Nb4As3 (Cmcm): theory against experiment

Volume. Calculations give 17.51 Å³/atom with r2SCAN, 17.37 Å³/atom with r2SCAN+rVV10 and 17.06 Å³/atom with PBEsol. Measurements give 17.33 Å³/atom (diffraction).